Simulation summary

Crystal	Symmetry	System	Functional	Remark	Theoretical band gap [eV]	measured
In2CoPr	Cmmm, no. 65	-	r²SCAN	4f levels left out	0.0	-
AuScTe3	R-3m	-	r²SCAN+rVV10	-	0.0	-
In2SiSe5	P21/c, no. 14	-	r²SCAN+rVV10	-	1.5	-
Cs2AgMnCl6	I4/mmm	-	HSE06	-	1.2	-
CdO	Pm-3m	-	r²SCAN	-	0.0	CdO (phase not stated): band gap = 0.84 eV (low-temperature data where available)
CaBeC2O6	C2221, no. 20	-	HSE06	-	7.2	-
NiTeO3	R-3	-	HSE06	-	3.7	-
Cu2ZnMnAs2O8	C2/m, no. 12	-	HSE06	-	1.6	-
PtIn2Se5	I41	-	r²SCAN+rVV10	-	1.4	-
Cu2O3	Fdd2, no. 43	-	r²SCAN	-	0.4	-
IrO3H3	P212121, no. 19	-	HSE06	-	3.7	-
C20H2O10N20Se18	P-1	-	HSE06+D3	-	1.0	-
RuAu2Se3	Pca21, no. 29	-	r²SCAN+rVV10	-	0.0	-
GdPr5O8	P3m1, no. 156	-	r²SCAN	4f levels left out	0.8	-
TcLi2I6	P-31m, no. 162	-	HSE06	-	1.4	-
wolframite-type InVO4	P2/c	-	HSE06	-	3.0	-
FeKO2	I-42d, no. 122	-	HSE06	-	4.6	-
Mn5Fe2S8	Cm	-	HSE06	-	2.0	-
Al2CuLiTe4	I-4, no. 82	-	HSE06	-	2.6	-
WCs4S5	P21/m, no. 11	-	HSE06	-	1.3	-
BiTeF	P3m1	-	HSE06	-	1.6	-
V2BaF12	Fd-3, no. 203	start: r²SCAN	GW (G0W0 from r²SCAN)	-	8.0	-
Si3As2	P63/mmc, no. 194	-	DD-r²SCANH with spin-orbit coupling	-	2.1	-
Zr2Ni6Al5	Pm-3	-	revTPSS	-	0.0	-
Mg5B2	P-6m2, no. 187	-	r²SCAN	-	0.0	-
Mo2VO5	P-1, no. 2	-	r²SCAN+U	-	0.8	-
α-SnSe	-	-	an optimally tuned hybrid with spin-orbit coupling	-	0.9	band gap = 0.86 eV (orthorhombic Pnma layered, 300 K, earlier reports)
AuCoS2	R-3m, no. 166	-	HSE06	-	1.3	-
Heusler ZnNi2Ge	-	-	r²SCAN	-	0.0	-
Ni2Mo3Si3	Cmcm, no. 63	-	r²SCAN	-	0.0	-
AlPO4	I-4, no. 82	-	HSE06	-	7.6	AlPO4 (phase not stated): optical gap = 8.1 eV
MgCs2Ge4	Pccn, no. 56	-	HSE06	-	1.5	-